Formula & Symmetry & System & Theory & Result & experiment \\
\hline
Ag1 In1 Li2 & F-43m & - & DFT (r2SCAN) & electronic density of states near the Fermi level (within about 0.2 eV) 0.308 states/eV per atom; average electron speed at the Fermi level 10.85 10⁵ m/s & - \\
Al1 In5 P6 & Pm & - & HSE06@PBE & calculated minimum direct band gap 1.435 eV & - \\
1T-HfS2 & P-3m1 & - & CHGNet 0.3.0+D3(BJ) (machine-learned potential) & wavenumber of the lowest-lying optical phonon at the Brillouin zone centre (negative if imaginary) 142.6 cm^-1 & - \\
ordered Cd0.5Zn0.5S & P-4m2 & under biaxial strain of -4.5% in the (001) plane & DFT-PBE & strain perpendicular to the (001) plane 5.450 % & - \\
α-cristobalite SiO2 & P41212 & -1% biaxial strain in the (100) plane & PET-OMat-S (machine-learned potential) & mean atomic volume 15.0 Å^3/atom & unstrained SiO2 (P41212): volume 14.27 Å³/atom (diffraction) \\
rock-salt CaO & Fm-3m & - & DFT-PBE & mean atomic volume 14.1 Å^3/atom & volume 13.92 Å³/atom (298 K, diffraction) \\
Dy2 Ni3 Pt2 Sn3 & Ibam & - & DFT-PBE & formation energy per atom -0.51 eV atom⁻¹ & - \\
Al2 Mo3 Nb3 & R32 & - & DFT-PBEsol & mean atomic volume 15.9 Å^3/atom & - \\